First-principles data

According to r²SCAN+rVV10, CsBi2CuS4 (space group Cmc21) has a shear modulus of 19.6 GPa, a Young's modulus of 48.6 GPa, a Poisson ratio of 0.24, a density of 5.96 g/cm³, a hydrostatic bulk modulus of 27.4 GPa and a universal anisotropy index of 1.2.
According to r²SCAN, Ca2LaSi4 (space group Immm, #71) has a shear modulus of 50.4 GPa, a Young's modulus of 121 GPa, a Poisson ratio of 0.21, a density of 3.47 g/cm³, a hydrostatic bulk modulus of 68.4 GPa and a universal anisotropy index of 0.17.
At the r²SCAN+U level, BaTi8O16 (space group C2/c, #15) shows a shear modulus of 43.2 GPa, a Young's modulus of 117 GPa, a Poisson ratio of 0.36, a density of 4.20 g/cm³, a hydrostatic bulk modulus of 128 GPa and a universal anisotropy index of 6.1.
According to r²SCAN, Ca3IrO6 (space group R-3, #148) has a shear modulus of 47.5 GPa, a Young's modulus of 125 GPa, a Poisson ratio of 0.32, a density of 4.91 g/cm³, a hydrostatic bulk modulus of 115 GPa and a universal anisotropy index of 0.24.
At the r²SCAN level, Cr6RuSi (space group Pm-3, #200) shows a shear modulus of 120 GPa, a Young's modulus of 271 GPa, a Poisson ratio of 0.13, a density of 7.29 g/cm³, a hydrostatic bulk modulus of 121 GPa and a universal anisotropy index of 0.04.
According to r²SCAN, lithium hexafluorozirconate (Li2ZrF6) (space group P-31m, #162) has a shear modulus of 41.5 GPa, a Young's modulus of 103 GPa, a Poisson ratio of 0.24, a density of 3.69 g/cm³, a hydrostatic bulk modulus of 65.5 GPa and a universal anisotropy index of 0.43.
According to r²SCAN+rVV10, PdRe2O8 (space group P-3) has a shear modulus of 12.7 GPa, a Young's modulus of 31.6 GPa, a Poisson ratio of 0.24, a density of 5.73 g/cm³, a hydrostatic bulk modulus of 19.2 GPa and a universal anisotropy index of 1.8.
At the r²SCAN level, BaAs2O6 (space group P63/mcm) shows a shear modulus of 56.7 GPa, a Young's modulus of 147 GPa, a Poisson ratio of 0.29, a density of 5.23 g/cm³, a hydrostatic bulk modulus of 114 GPa and a universal anisotropy index of 0.73.
According to r²SCAN, Ni2Sb3Te (space group Pm) has a shear modulus of 45.6 GPa, a Young's modulus of 117 GPa, a Poisson ratio of 0.29, a density of 7.83 g/cm³, a hydrostatic bulk modulus of 91.5 GPa and a universal anisotropy index of 0.55.
According to r²SCAN, GdPt (space group Pnma, #62) has a shear modulus of 32.9 GPa, a Young's modulus of 89.6 GPa, a Poisson ratio of 0.36, a density of 12.9 g/cm³, a hydrostatic bulk modulus of 106 GPa and a universal anisotropy index of 0.43.
According to r²SCAN+U, Mn2OF3 (space group Imma, #74) has a shear modulus of 41.8 GPa, a Young's modulus of 113 GPa, a Poisson ratio of 0.35, a density of 4.24 g/cm³, a hydrostatic bulk modulus of 125 GPa and a universal anisotropy index of 1.5.
According to r²SCAN, uranium dodecaboride (UB12) (space group Fm-3m, #225) has a shear modulus of 234 GPa, a Young's modulus of 527 GPa, a Poisson ratio of 0.12, a density of 5.91 g/cm³, a hydrostatic bulk modulus of 234 GPa and a universal anisotropy index of 0.14. Measurements on UB12 (Fm-3m) find a density of 5.82 g/cm³ (face-centered cubic, X-ray density) and a bulk modulus of 249 GPa.